Computed values

We ran DFT-r2SCAN on the Th-Al compound ThAl in Cmcm (remark: without LO-TO splitting) and found that its highest optical phonon frequency at Γ is 344 1/cm.
When diamond (carbon) is calculated with vdW-DF2 (remark: without LO-TO splitting), the highest optical phonon frequency at Γ is 1248 1/cm. In experiments on C (Fd-3m), the highest zone-centre phonon is 1332 cm⁻¹ (diamond, single crystal, Raman).
When AlBN₂ in P3m1 is calculated with CHGNet 0.3.0 (machine-learned potential) (remark: without LO-TO splitting), the highest optical phonon frequency at Γ is 964 1/cm.
We ran DFT-PBEsol on gallium monophosphide (remark: without LO-TO splitting) and found that its highest optical phonon frequency at Γ is 355 1/cm. Experiment gives it a highest zone-centre phonon of 365 cm⁻¹ (zincblende, quoted experimental phonon frequency).
When hafnium zirconium nitride (HfZrN₂) in P4/mmm is calculated with DFT-PBEsol (remark: without LO-TO splitting), the highest optical phonon frequency at Γ is 526 1/cm.
We ran PET-MAD-S 1.6 (machine-learned potential) on Ge2SSe in R-3m (remark: without LO-TO splitting) and found that its highest optical phonon frequency at Γ is 241 1/cm.
We ran SevenNet-0 (machine-learned potential) on SbAgF₄ in R3̄m (remark: without LO-TO splitting) and found that its highest optical phonon frequency at Γ is 368 1/cm.
When indium gallium arsenide (InGa₂As₃) in P3m1 is calculated with PET-OMAD-S (machine-learned potential) (remark: without LO-TO splitting), the highest optical phonon frequency at Γ is 248 1/cm.
We ran rVV10 on PbAs₂Se₂Te₂ in R3̄m (remark: without LO-TO splitting) and found that its highest optical phonon frequency at Γ is 194 1/cm.
When SiGe in R-3m (+1% biaxial strain in the (0001) plane) is calculated with Tersoff (force field) (remark: without LO-TO splitting), the highest optical phonon frequency at Γ is 498 1/cm. In experiments on Si0.5Ge0.5 (diamond-type random alloy, Fd-3m), the highest zone-centre phonon is 490 cm⁻¹ (film, 300 K, Raman scattering).
When LaLuIn2O6 in R32 (on the lattice of LaBiIn2O6) is calculated with MACE-MPA-0 (machine-learned potential) (remark: without LO-TO splitting), the highest optical phonon frequency at Γ is 570 1/cm.
When rock salt scandium(III) nitride is calculated with DFT-PBE (remark: without LO-TO splitting), the highest optical phonon frequency at Γ is 282 1/cm. When ScN (Fm-3m) is measured, the highest zone-centre phonon is 340.7 cm⁻¹ (film, spectroscopic ellipsometry).
When the Li-La compound Li₃La in Fm3̄m is calculated with PET-MAD-S 1.6 (machine-learned potential) (remark: without LO-TO splitting), the highest optical phonon frequency at Γ is 292 1/cm.
We ran PET-OMat-S (machine-learned potential) on Ge2STe in Pm (remark: without LO-TO splitting) and found that its highest optical phonon frequency at Γ is 255 1/cm.
When barium zirconium lead oxide (Ba₂ZrPbO₆) in P4/mmm is calculated with SevenNet-0 (machine-learned potential) (remark: without LO-TO splitting), the highest optical phonon frequency at Γ is 677 1/cm.
When silver tantalum niobium oxide (Ag₂TaNbO₆) in R3 is calculated with MACE-MPA-0 (machine-learned potential) (remark: without LO-TO splitting), the highest optical phonon frequency at Γ is 722 1/cm.
When Al3PAsSb in P3m1 is calculated with DFT (LDA) (remark: without LO-TO splitting), the highest optical phonon frequency at Γ is 419 1/cm.
When rutile tin(IV) oxide in P4₂/mnm (+2.25% shear deformation between [100] and [001]) is calculated with MACE-MPA-0+D3(BJ) (machine-learned potential) (remark: without LO-TO splitting), the highest optical phonon frequency at Γ is 727 1/cm. In experiments on unstrained SnO2 (rutile (cassiterite), P42/mnm), the highest zone-centre phonon is 773 cm⁻¹ (Raman).
We ran DFT-PBE on Y2GaInN4 in I-4m2 (remark: without LO-TO splitting) and found that its highest optical phonon frequency at Γ is 574 1/cm.
When bismuth yttrium aluminum oxide (Bi₂YAlO₆) in P4/mmm is calculated with CHGNet 0.3.0 (machine-learned potential) (remark: without LO-TO splitting), the highest optical phonon frequency at Γ is 807 1/cm.
When Hg₂SeTe in P4̄m2 (+5.4% shear deformation between [110] and [001]) is calculated with DFT-PBE (remark: without LO-TO splitting), the highest optical phonon frequency at Γ is 136 1/cm.
When Rb₄CdAsP in R3m is calculated with DFT-PBEsol (remark: without LO-TO splitting), the highest optical phonon frequency at Γ is 330 1/cm.
When Cd₂SeTe in R3m ((0001) biaxial strain, ε = -2.4%) is calculated with bond-order (force field) (remark: without LO-TO splitting), the highest optical phonon frequency at Γ is 221 1/cm.
We ran SevenNet-l3i5 (machine-learned potential) on the Ti-Mo compound TiMo₃ in Cmmm (remark: without LO-TO splitting) and found that its highest optical phonon frequency at Γ is 230 1/cm.
When the Ir-Ag-Cu-Al compound Ir₃AgCu₄Al₈ in Cm is calculated with PET-OMAD-S (machine-learned potential) (remark: without LO-TO splitting), the highest optical phonon frequency at Γ is 413 1/cm.
When the Ru-Ni compound RuNi in P4/mmm is calculated with DFT-PBEsol (remark: without LO-TO splitting), the highest optical phonon frequency at Γ is 242 1/cm.
We ran non-SCC DFTB (tight binding) on rock salt carborundum in Fm3̄m ((001) biaxial strain, ε = +1%) (remark: without LO-TO splitting) and found that its highest optical phonon frequency at Γ is 866 1/cm. Experiment gives unstrained SiC (3-layer polytype, F-43m) a highest zone-centre phonon of 795 cm⁻¹ (Raman).
When barium niobium zirconium oxide (Ba₂NbZrO₆) in P4/mmm is calculated with DFT-PBEsol (remark: without LO-TO splitting), the highest optical phonon frequency at Γ is 648 1/cm.
We ran MACE-MPA-0 (machine-learned potential) on Al₂PAs in R3m (remark: without LO-TO splitting) and found that its highest optical phonon frequency at Γ is 396 1/cm.
We ran MACE-MPA-0 (machine-learned potential) on Hf2SSe3 in C2 (remark: without LO-TO splitting) and found that its highest optical phonon frequency at Γ is 350 1/cm.
We ran PBE+D4 on Al2NP in Pmc21 (remark: without LO-TO splitting) and found that its highest optical phonon frequency at Γ is 668 1/cm.
We ran MACE-MPA-0 (machine-learned potential) on the Au-Pd-In compound AuPd₃In₄ in P3m1 (remark: without LO-TO splitting) and found that its highest optical phonon frequency at Γ is 178 1/cm.